DFT results

[DFT (r2SCAN)] CuHgScTe3 [Cm]: shear modulus (Hill average) = 10.88 GPa, Young's modulus (Hill average) = 30.22 GPa, Poisson's ratio (Hill average) = 0.389, longitudinal speed of sound in a polycrystal = 3.160 km/s, transverse speed of sound in a polycrystal = 1.347 km/s
[r2SCAN+rVV10] HfPtS3Te [P3m1]: onset of strong absorption (10 per μm) = 1.448 eV, reflectance at 589 nm = 37.97 %, refractive index at 589 nm = 3.558, extinction coefficient at 589 nm = 1.472, refractive index at 193 nm = 2.295, extinction coefficient at 193 nm = 2.054
[hybrid DFT (HSE06)] Li2AlGaSSe3 [P1]: calculated smallest direct gap = 3.823 eV, hole mass (harmonic mean over directions) = 0.577 m_e
[rev-vdW-DF2] Bi2Te3 [C2/m], at 1.5 GPa: volume = 32.4 Å³/atom; vs experiment: Bi2Te3 (R-3m) at ambient pressure: volume 33.95 Å³/atom (diffraction)
[r2SCAN+rVV10] rhombohedral Al1 La1 O6 Sc1 Y1 [No. 146], -1.5% [11-20] uniaxial strain, lateral dimensions fixed (remark: doubtful): hole mass (harmonic mean over directions) = 1.826 m_e
[r2SCAN-L] ScAl2Ga6 [P6/mmm]: volume = 17.3 Å³/atom
[hybrid DFT (HSE06)] tetragonal Cu1 F2 Li1 Pb2 S2 [No. 115], -2.4% biaxial strain parallel to (001): calculated smallest direct gap = 2.341 eV, hole mass (harmonic mean over directions) = 0.834 m_e, energy relative to the unstrained cell = 7.491 meV/atom, mean in-plane stress, positive in tension = -2.591 GPa
[DFT (r2SCAN)] monoclinic Hf1 O4 Zr1 [No. 7]: volume = 11.2 Å³/atom
[SCAN0] rhombohedral Ga1 In3 N4 [No. 166]: calculated band gap = 2.34 eV
[DFT (PBEsol)] tetragonal Co1 Pd2 Zn1 [No. 99], +1.5% biaxial strain parallel to (001): lattice constant a = 2.774 Å, lattice constant c = 6.871 Å, density = 10.59 g/cm³, mean distance to the nearest neighbour = 2.543 Å, shortest distance from Pd to its first shell of neighbours = 2.538 Å, longest distance from Pd to its first shell of neighbours = 2.787 Å
[PET-OMAD-S (machine-learned potential)] cubic Ag1 La2 Si1 [No. 225]: energy of formation = -0.55 eV/atom
[hybrid DFT (HSE06)] trirutile Ta2VO6, +3% equibiaxial strain in (001), other strain components zero (remark: not the ground state): onset of strong absorption (10 per μm) = 1.877 eV, reflectance at 589 nm = 22.74 %, refractive index at 589 nm = 2.633, extinction coefficient at 589 nm = 0.658, refractive index at 193 nm = 2.312, extinction coefficient at 193 nm = 1.232
[hybrid DFT (HSE06)] orthorhombic Li2 Pt1 Sr1 [No. 63]: density of states within about 0.2 eV of the Fermi level = 0.261 states/eV per atom, shear modulus (Hill average) = 16.36 GPa, Young's modulus (Hill average) = 41.96 GPa, Poisson's ratio (Hill average) = 0.282, longitudinal speed of sound in a polycrystal = 3.169 km/s, transverse speed of sound in a polycrystal = 1.746 km/s
[hybrid DFT (HSE06)] alpha-Al4SiC4: calculated band gap = 1.96 eV; vs experiment: band gap 2.5 eV (hexagonal wurtzite-type Al4SiC4, phase modulated spectroscopic ellipsometry)
[DFT (PBEsol)] tetragonal Ag1 Bi1 Ca1 [No. 129]: elastic constant C33 = 79.12 GPa, elastic constant C44 = 16.56 GPa, Poisson's ratio (Hill average) = 0.312, longitudinal speed of sound in a polycrystal = 3.137 km/s, transverse speed of sound in a polycrystal = 1.639 km/s, elastic Debye temperature = 184.4 K; vs experiment: Ag1 Bi1 Ca1 (P63mc): Debye temperature 185 K (single crystal, calorimetric, low-temperature Cp/T fit with T^3 and T^5 terms)
[DFT (r2SCAN)] Fe8PtNi [P3m1]: density = 9.300 g/cm³, mean distance to the nearest neighbour = 2.564 Å, lattice constant a = 2.585 Å, lattice constant c = 21.62 Å, mean distance from the Pt site to its 12 nearest neighbours = 2.639 Å
[HSE06+D3(BJ)] C22H12Te4 [P-1] (remark: doubtful: the cell isn't fully relaxed): energy of formation = 0.18 eV/atom
[DFT-LDA] monoclinic Ca2 Co1 Pt3 [No. 12] (remark: doubtful: it includes the strain energy of another functional's geometry): energy of formation = -0.77 eV/atom
[DFT (r2SCAN)] monoclinic Be1 Hg1 S3 Se1 Zn2 [No. 8]: hole mass (harmonic mean over directions) = 0.447 m_e
[vdW-DF] orthorhombic Ni3 Ti2 [No. 63] (remark: doubtful: it includes the strain energy of another functional's geometry): energy of formation = -0.41 eV/atom
[r2SCAN+SOC] Pd8SbP2 [C2/m], -0.75% biaxial strain in the (100) plane: density of states within about 0.4 eV of the Fermi level = 0.359 states/eV per atom
[DFT-LDA] monoclinic Ga2S3, shear strain of +1.12% between the [001] and [010] directions: calculated smallest direct gap = 1.739 eV; vs experiment: unstrained Ga2S3 (Cc): band gap 3.2 eV
[DFT (PBEsol)] BaMn2Ge2 [I4/mmm], -1% biaxial strain in the (001) plane: net moment = 0.85 μB/atom
[DFT (PBEsol)] Fe5CoPt4 [Cmmm]: net moment = 1.69 μB/atom
[r2SCAN+rVV10] VSn2PtTe8 [P-3m1]: volume = 28.9 Å³/atom
[HSE06+D3(BJ)] WMo2S4Se2 [P-6m2]: calculated band gap = 1.11 eV
[hybrid DFT (HSE06)] monoclinic Lu1 Na2 Sc1 Te4 [No. 10]: volume = 30.0 Å³/atom
[DFT (r2SCAN)] tetragonal As1 Nb1 O5 [No. 129]: energy of formation = -2.15 eV/atom
[DFT (r2SCAN)] NaCl-type USb: volume = 32.1 Å³/atom; vs experiment: volume 29.66 Å³/atom (diffraction)
[DFT (PBEsol)] tetragonal Al1 O2 S1 Y1 [No. 99], -3.6% equibiaxial strain in (001), other strain components zero: onset of strong absorption (10 per μm) = 4.305 eV, reflectance at 589 nm = 16.21 %, refractive index at 589 nm = 2.348, extinction coefficient at 589 nm = 0.000, refractive index at 193 nm = 2.538, extinction coefficient at 193 nm = 1.138
[DFT (PBEsol)] rhombohedral Hg3 Mg1 S1 Te3 [No. 160]: volume = 31.9 Å³/atom
[vdW-DF-cx] tetragonal Pt4 Rh1 [No. 87], cell parameters taken from Co4Rh: density of states within about 0.2 eV of the Fermi level = 1.277 states/eV per atom